DFT results

potassium copper telluride (KCuTe) (P6_3/mmc) by HSE => computed E_g (direct) 1.75 eV
copper protactinium fluoride (CuPaF6) (R-3), (0001) surface plane by r2SCAN+rVV10 => IP 5.3 eV
PrAsTe (Pnma), (1 0 1) surface plane by r2SCAN+rVV10 => γ_surf 0.9 J/m²
Hg5In2S8 (I-4m2) by r²SCAN => mean atomic volume 26 Å^3/atom
lutetium magnesium sulfide (Lu2MgS4) (Pnma) by r²SCAN => mean atomic volume 22 Å^3/atom [measured: Lu2MgS4 (Fd-3m): volume = 23.44 Å³/atom (diffraction)]
platinum indium silicide (Pt5InSi) (P4/mmm), (1 1 1) surface plane by r²SCAN => γ_surf 1.7 J/m²
scandium indium telluride (ScInTe3) (R3m) by r2SCAN+rVV10 => mean atomic volume 35 Å^3/atom
LaGd15Cu16O48 (R32) by r2SCAN+U (remark: the magnetic order is undecided) => net magnetic moment μ 0.1 Bohr magnetons per atom